{"compound": "InGaP2", "space_group": "Pmn21", "method": "HSE06@PBE", "theoretical Eg [eV]": 1.84, "lab value": "InGaP2 (phase not stated): band gap = 1.86 eV (lattice-matched to GaAs; varies with ordering)"}
{"compound": "Ge2SiC", "space_group": "R3m", "system": "(11-20) surface plane, 7.1 Å slab", "method": "rSCAN", "work function Φ [eV]": 4.72}
{"compound": "TaCu", "space_group": "R-3m", "system": "(11-20) surface plane, 9.7 Å slab", "method": "GGA-PBE", "remark": "doubtful: it includes the strain energy of another functional's geometry", "surface energy [J/m²]": 1.88}
{"compound": "Pt5Ga3", "space_group": "Cmmm", "system": "neutral vacancy on the platinum sublattice (V_Pt) (next to 6 Ga and 7 Pt), supercell of 32 atoms", "method": "GGA-PBEsol", "mean density of states in a window of roughly ±0.4 eV centred on EF [states/eV per atom]": 0.309}
{"compound": "Ti3Se4", "space_group": "P63/m", "method": "GGA-PBE", "mean density of states in a window of roughly ±0.4 eV centred on EF [states/eV per atom]": 0.564}
{"compound": "L11 PtCo", "space_group": "R-3m", "system": "(11-20) surface plane, 4.1 Å slab", "method": "GGA-PBE", "net spin moment [Bohr magnetons per atom]": 1.21}
{"compound": "ordered Ta0.5Nb0.5As0.5P0.5", "space_group": "Imm2", "system": "(0 1 0) surface plane, 8.5 Å slab", "method": "optB88-vdW", "work function Φ [eV]": 4.52}
{"compound": "PtSn4", "space_group": "Ccce", "method": "GGA-PBEsol", "average volume per atom [Å³/atom]": 23.5, "lab value": "volume = 23.39 Å³/atom (diffraction)"}
{"compound": "SnSi5", "space_group": "Imm2", "method": "GGA-PBEsol", "isotropic aggregate VS [km/s]": 4.000, "Debye temperature from elastic constants [K]": 470.4}
{"compound": "MgHg2", "space_group": "I4/mmm", "system": "(1 0 0) surface plane, 9.5 Å slab", "method": "GGA-PBE", "work function Φ [eV]": 3.99}
{"compound": "CuAgO", "space_group": "Cmme", "method": "GGA-PBE", "calculated density [g/cm³]": 6.549, "avg. NN distance rNN [angstrom]": 1.939, "unit cell dimension a [angstrom]": 6.065, "b-axis lattice constant [angstrom]": 7.428, "unit-cell edge length c [angstrom]": 4.219, "average distance between Cu and its 2 nearest neighbours [angstrom]": 1.835}
{"compound": "C40 vanadium disilicide", "system": "(0001) surface plane, 10.5 Å slab", "method": "CHGNet 0.3.0 (machine-learned potential)", "surface energy [J/m²]": 0.83}
{"compound": "HfNbAlC", "space_group": "P-3m1", "method": "r²SCAN", "mean density of states in a window of roughly ±0.2 eV centred on EF [states/eV per atom]": 0.310}
{"compound": "InN", "space_group": "F-43m", "method": "BLYP", "average volume per atom [Å³/atom]": 17.2, "lab value": "InN (P63mc): volume = 15.39 Å³/atom (diffraction)"}
{"compound": "Ti2Te2P", "system": "ultrathin sheet", "method": "r²SCAN+rVV10", "work function Φ [eV]": 5.05}
{"compound": "lead(II) iodide", "space_group": "Cmce", "system": "ultrathin sheet, 2-layer slab", "method": "HSE06@PBE", "theoretical minimum direct energy gap [eV]": 3.167, "lab value": "PbI2 (R-3m): band gap = 2.8 eV (film, 2 layers, scanning tunnelling spectroscopy)"}